Q: What does hybrid DFT (HSE06) give for orthorhombic Y2Ti2SiGe (Imma, #74)?
A: The atomic volume is 21 Å^3/atom.

Task: estimate the DFT (r2SCAN) result for ScCo2Ag (P4/mmm).
Answer: atomic volume 15 Å^3/atom

Q: What does MACE-MPA-0 (machine-learned potential) give for cubic La4NiPt3Bi4 (P-43m, #215)?
A: The atomic volume is 27 Å^3/atom.

Q: What does DFT (LDA) give for monoclinic TlCu3Se2 (C2/m, #12)?
A: The atomic volume is 18 Å^3/atom.

Task: estimate the OFR2 result for orthorhombic AlB4N5 (Imm2, #44) (at 3 GPa).
Answer: atomic volume 7 Å^3/atom

Task: estimate the HISS+SOC result for orthorhombic LaAg3Si2 (Cmmm, #65).
Answer: atomic volume 19 Å^3/atom

Q: What does DFT (r2SCAN) give for trigonal MgZn5S4Te2 (P3m1, #156)?
A: The atomic volume is 23 Å^3/atom.

Q: What does PET-MAD-S 1.6+D3(BJ) (machine-learned potential) give for hexagonal Ca3SeC3 (P-6m2, #187) (+1% equibiaxial strain in (0001))?
A: The atomic volume is 19 Å^3/atom.

Task: estimate the AM05 result for trigonal SrAg2Te2 (P-3m1, #164).
Answer: atomic volume 29 Å^3/atom

Q: What does DFT (PBEsol) give for monoclinic Ba3Sr5Ge16 (Pm, #6)?
A: The atomic volume is 27 Å^3/atom.

Task: estimate the DFT (r2SCAN) result for tetragonal GaAl2N2Sb (I-4m2, #119).
Answer: atomic volume 16 Å^3/atom

Q: What does hybrid DFT (HSE06) give for rhombohedral TaNbCo3Cu (R3m, #160)?
A: The atomic volume is 13 Å^3/atom.

Task: estimate the HSEsol result for monoclinic Ag3As11 (Cm, #8).
Answer: atomic volume 24 Å^3/atom

Task: estimate the WC result for KBeSb (P63/mmc).
Answer: atomic volume 27 Å^3/atom

Q: What does DFT (PBEsol) give for triclinic Si3GeO8 (P1, #1)?
A: The atomic volume is 15 Å^3/atom.

Q: What does DFT (PBEsol) give for tetragonal YZrTi2P2 (I4mm, #107)?
A: The atomic volume is 17 Å^3/atom.

Q: What does hybrid DFT (HSE06) give for V2AlC MAX phase (P63/mmc, #194) (-1.5% equibiaxial strain in (11-20))?
A: The atomic volume is 11 Å^3/atom.

Task: estimate the DFT (PBEsol) result for Nd3SnN (Pm-3m).
Answer: atomic volume 23 Å^3/atom

Task: estimate the DFT (PBEsol) result for MnCo2Sn (Fm-3m) (-1.5% uniaxial strain along [110]).
Answer: atomic volume 13 Å^3/atom
In experiments on unstrained MnCo2Sn (Fm-3m), the volume is 13.57 Å³/atom (diffraction).

Task: estimate the hybrid DFT (HSE06) result for fluorite-type PtAl2 (Fm-3m, #225).
Answer: atomic volume 17 Å^3/atom
In the lab, it shows a volume of 17.20 Å³/atom (diffraction).

Q: What does MACE-MPA-0+D3(BJ) (machine-learned potential) give for chalcopyrite AgAlTe2 (-0.8% equibiaxial strain in (110))?
A: The atomic volume is 30 Å^3/atom.
Experiment gives unstrained AgAlTe2 (I-42d) a volume of 29.31 Å³/atom (diffraction).

Q: What does DFT (PBEsol) give for tetragonal ZrAlN2 (I41/amd, #141)?
A: The atomic volume is 10 Å^3/atom.

Task: estimate the DFT (PBEsol) result for ZrSe2 (Pbca).
Answer: atomic volume 22 Å^3/atom

Task: estimate the DFT (PBEsol) result for orthorhombic Ba2Pt2SnSbGe4 (Amm2, #38).
Answer: atomic volume 23 Å^3/atom

Task: estimate the hybrid DFT (HSE06) result for Mo2Sn3Sb (Fmm2).
Answer: atomic volume 20 Å^3/atom

Task: estimate the DFT (LDA) result for δ-WN (P-6m2, #187).
Answer: atomic volume 10 Å^3/atom
When WN (P-6m2) is measured, the volume is 10.23 Å³/atom (diffraction).

Task: estimate the r2SCAN+D3(BJ) result for trigonal BaZnO2 (P3121, #152).
Answer: atomic volume 17 Å^3/atom
In the lab, it shows a volume of 16.84 Å³/atom (diffraction).

Task: estimate the hybrid DFT (HSE06) result for orthorhombic Sb2Ga2PAs3 (Pmm2, #25).
Answer: atomic volume 27 Å^3/atom

Task: estimate the MS2 result for NiAuIn (F-43m).
Answer: atomic volume 18 Å^3/atom

Q: What does DFT (PBEsol) give for InGaP2 (Cmmm)?
A: The atomic volume is 24 Å^3/atom.

Task: estimate the hybrid DFT (HSE06) result for tetragonal Mg3CdCu2 (P4/mmm, #123) (remark: doubtful: it relaxed to a cell whose proportions differ from the given one's by over 8%).
Answer: atomic volume 18 Å^3/atom

Q: What does hybrid DFT (HSE06) give for Hf2AlSi2 (C2/m)?
A: The atomic volume is 17 Å^3/atom.